Simulation summary

Within r²SCAN+rVV10, SnF4 (space group #65) is found to have a formation energy per atom of -2.60 eV atom⁻¹. Measurements on SnF4 (I4/mmm) find a formation enthalpy of -1171 kJ/mol.
Within r²SCAN+rVV10, RbTlZrBr6 (space group #163) is found to have a formation energy per atom of -1.54 eV atom⁻¹.
Within r²SCAN+rVV10, ordered RbI0.25Br0.5Cl0.25 (space group #74) is found to have a formation energy per atom of -1.97 eV atom⁻¹.
Pd4Pt2Zn (space group C2/m) was studied in r2SCAN meta-GGA, where its formation energy per atom equals -0.22 eV atom⁻¹.
Within r²SCAN+rVV10, C4H4ClNOS (space group #14) is found to have a formation energy per atom of -0.17 eV atom⁻¹.
HoPaSe4 (space group #12) was studied in r²SCAN+rVV10, where its formation energy per atom equals -1.76 eV atom⁻¹.
Mn2FeGe3 (space group Cmmm) was studied in r2SCAN meta-GGA, where its formation energy per atom equals -0.08 eV atom⁻¹.
Nb3O8 (space group Pmma) was studied in r2SCAN meta-GGA, where its formation energy per atom equals -2.65 eV atom⁻¹.
Within r²SCAN+U, RbCdMoF6 (space group #74) is found to have a formation energy per atom of -2.74 eV atom⁻¹.
Within r²SCAN+rVV10, CsCeBeSe4 (space group #11) is found to have a formation energy per atom of -1.40 eV atom⁻¹.
Within r2SCAN meta-GGA, Fe3Co (space group #129) is found to have a formation energy per atom of -0.08 eV atom⁻¹.
RaGd2CoO5 (space group #71) was studied in r²SCAN+U, where its formation energy per atom equals -3.03 eV atom⁻¹.
Na2BiSnCl8 (space group #10) was studied in r²SCAN+rVV10, where its formation energy per atom equals -1.46 eV atom⁻¹.
Within r²SCAN+U, Ce6WO12 (space group R-3) is found to have a formation energy per atom of -3.57 eV atom⁻¹.
Within r2SCAN meta-GGA, MgZrPd2 (space group Fm-3m) is found to have a formation energy per atom of -0.70 eV atom⁻¹.
Within r2SCAN meta-GGA, Cu3Zn2Al2 (space group R-3m) is found to have a formation energy per atom of -0.15 eV atom⁻¹.